Simulation summary

Calculations on langbeinite-type Tl$_{2}$Cd$_{2}$(SO$_{4}$)$_{3}$ with B3LYP yield a volume of 15.8 Å³/atom. In the lab, Tl2Cd2(SO4)3 (P213) shows a volume of 14.89 Å³/atom (295 K, diffraction). Calculations on CsGdHgSe3 (Cmcm) with revPBE yield a volume of 35.1 Å³/atom. When it is measured, the volume is 31.44 Å³/atom (153 K, diffraction). Calculations on hcp Tc (P63/mmc) with optB88-vdW yield a volume of 14.5 Å³/atom. Experimentally, Tc (P63/mmc) has a volume of 14.30 Å³/atom (diffraction). Calculations on AgIO$_{3}$ (Pca2$_{1}$, no. 29) with DFT-r2SCAN yield a volume of 15.6 Å³/atom. When it is measured, the volume is 15.94 Å³/atom (diffraction). With PBE0, we obtain for RbAg$_{2}$SbS$_{4}$ (P3$_{2}$21, no. 154) a volume of 27.3 Å³/atom. Experimentally, it has a volume of 26.49 Å³/atom (diffraction). Calculations on ZrSiS (P4/nmm, no. 129) with rev-vdW-DF2 yield a volume of 17.0 Å³/atom. When ZrSiS (P4/nmm) is measured, the volume is 16.95 Å³/atom (diffraction). With r2SCAN+rVV10, we obtain for LaV2Al20 (Fd-3m) a volume of 16.5 Å³/atom. In the lab, it shows a volume of 16.99 Å³/atom (293 K, diffraction). With PBE0, we obtain for Cs$_{2}$ZnGe$_{3}$Se$_{8}$ (P2$_{1}$2$_{1}$2$_{1}$, no. 19) a volume of 33.3 Å³/atom. Experiment gives Cs2ZnGe3Se8 (P212121) a volume of 30.14 Å³/atom (293 K, diffraction). Calculations on Be$_{4}$B (P4/nmm, no. 129) with vdW-DF-cx yield a volume of 7.9 Å³/atom. Experiment gives Be4B (P4/nmm) a volume of 8.00 Å³/atom (diffraction). Calculations on Ca3WO6 (P21/c) with B3LYP yield a volume of 13.2 Å³/atom. Experiment gives Ca3WO6 (P21/c) a volume of 12.91 Å³/atom (diffraction). With rVV10, we obtain for CePt (Cmcm) a volume of 24.6 Å³/atom. In the lab, CePt (Cmcm) shows a volume of 23.78 Å³/atom (diffraction). With PBE+D3, we obtain for tetradymite-type Sb$_{2}$Te$_{2}$Se (R-3m, no. 166) a volume of 29.8 Å³/atom. Experimentally, it has a volume of 30.32 Å³/atom (302 K, diffraction). Calculations on NiSO4 (Cmcm) with optB88-vdW yield a volume of 10.7 Å³/atom. When it is measured, the volume is 10.68 Å³/atom (diffraction). Calculations on AuIn$_{2}$ (Fm-3m, no. 225) with DFT-HSE06 yield a volume of 23.8 Å³/atom. As measured, it has a volume of 22.91 Å³/atom (diffraction). With DFT-PBE, we obtain for Tl2CeP2S7 (P21/c) a volume of 28.1 Å³/atom. Measurements on it find a volume of 25.06 Å³/atom (175 K, diffraction). With rVV10, we obtain for CsLiSO4 (Pnma) a volume of 16.0 Å³/atom. Measurements on it find a volume of 16.19 Å³/atom (diffraction). Calculations on zircon-type YVO$_{4}$ with r2SCAN+D3 yield a volume of 13.2 Å³/atom. As measured, it has a volume of 13.28 Å³/atom (diffraction). Calculations on spinel CdCr$_{2}$Se$_{4}$ (Fd-3m, no. 227) with BEEF-vdW yield a volume of 23.5 Å³/atom. In experiments on it, the volume is 22.07 Å³/atom (diffraction). Calculations on YNiGe$_{3}$ (Cmmm, no. 65) with BEEF-vdW yield a volume of 18.6 Å³/atom. With vdW-DF2, we obtain for post-perovskite CaPtO$_{3}$ a volume of 12.5 Å³/atom. As measured, it has a volume of 11.40 Å³/atom (diffraction). Calculations on YTe$_{3}$ (Cmcm, no. 63) with BLYP (remark: it relaxed far from the starting structure) yield a volume of 48.2 Å³/atom. With HSEsol, we obtain for CsGeB$_{3}$O$_{7}$ (Pna2$_{1}$, no. 33) a volume of 13.6 Å³/atom. Measurements on it find a volume of 13.69 Å³/atom (293 K, diffraction). Calculations on NiSO4·H2O (C2/c) with HSEsol yield a volume of 9.3 Å³/atom. In experiments on it, the volume is 9.52 Å³/atom (273 K, diffraction). With vdW-DF-cx, we obtain for Gd$_{3}$Ga$_{5}$O$_{12}$ (Ia-3d, no. 230) a volume of 11.9 Å³/atom. In the lab, it shows a volume of 11.87 Å³/atom (diffraction). Calculations on K$_{2}$ZnSn$_{2}$Se$_{6}$ (P4/ncc, no. 130) with r2SCANh yield a volume of 30.7 Å³/atom. In the lab, K2ZnSn2Se6 (P4/ncc) shows a volume of 29.55 Å³/atom (293 K, diffraction). With vdW-DF-cx, we obtain for BaMnO$_{3}$ (P6$_{3}$mc, no. 186) a volume of 13.2 Å³/atom. As measured, BaMnO3 (P63/mmc) has a volume of 13.03 Å³/atom (diffraction). Calculations on ferroelectric SrBi$_{2}$Nb$_{2}$O$_{9}$ with DFT (LDA) yield a volume of 13.2 Å³/atom. As measured, it has a volume of 13.53 Å³/atom (diffraction). With PBE+D3, we obtain for Cr$_{3}$B$_{4}$ (Immm, no. 71) a volume of 7.8 Å³/atom. In the lab, it shows a volume of 8.20 Å³/atom (diffraction). Calculations on cotunnite-type SnCl$_{2}$ (Pnma, no. 62) with BLYP (remark: it relaxed far from the starting structure) yield a volume of 53.3 Å³/atom. Experiment gives it a volume of 26.49 Å³/atom (diffraction). Calculations on CaC$_{2}$ (I4/mmm, no. 139) with DFT-r2SCAN yield a volume of 15.9 Å³/atom. Measurements on CaC2 (P-1) find a volume of 16.32 Å³/atom (diffraction). With vdW-DF3-opt2, we obtain for MoBr$_{3}$ (Pmmn, no. 59) a volume of 27.8 Å³/atom. Experiment gives it a volume of 28.70 Å³/atom (298 K, diffraction). With BEEF-vdW, we obtain for β-PdH a volume of 9.0 Å³/atom. Experiment gives it a volume of 8.12 Å³/atom (diffraction).